[DFT (PBEsol)] Cd₃Se₂S(010) surface (Cmc2₁, orthorhombic), 11.0 Å slab: calculated band-gap energy = 1.23 eV
[DFT (PBE)] ordered Zr₀.₅Ti₀.₅N(112̄0) surface (R3̄m, rhombohedral), 7.8 Å slab: calculated band-gap energy = 0.00 eV
[HSEsol] ordered Sn₀.₅Ge₀.₅Sb₂Te₄ (C2/m, monoclinic), 2D slab, number of layers: 2: calculated band-gap energy = 0.56 eV
[PBE0] stishovite (SiO2) (P42/mnm): calculated band-gap energy = 8.23 eV; vs experiment: optical gap = 8.75 eV (single crystal, 290 K, optical absorption threshold)